Calculated properties

crystal; space group; method; remark; mean atomic volume [A^3/atom]; observed
naquite (FeSi); -; DFT (r2SCAN); -; 10.7; -
InGa4P5; R3m; r²SCAN+SOC; -; 21.3; -
Zn7SeTe6; R3m; DFT-PBEsol; -; 27.1; -
Cd2Zn3S4Se; I-4m2; r²SCAN+D4; -; 22.1; -
Cd4HgS4Te; Imm2; DFT-PBEsol; -; 26.5; -
SnGeO4; Pmn2_1; DFT (r2SCAN); -; 10.7; -
CaCl2; R-3m; r²SCAN+D3(BJ); -; 27.2; CaCl2 (Pnnm): volume = 28.09 Å³/atom (diffraction)
Zr2TiVN4; I4/mmm; SevenNet-0 (machine-learned potential); not the ground state; 10.9; -
Nb5Ni; P4/mmm; SevenNet-l3i5 (machine-learned potential); -; 17.1; Nb5Ni (Fd-3m): volume = 16.44 Å³/atom (diffraction)
Sr2AgAuPd2Si4; C222; DFT-PBEsol; -; 18.7; -
HfTaN; P4/nmm; BEEF-vdW; -; 14.3; -
ZnHgIn2F10; P-1; DFT-PBEsol; -; 14.8; -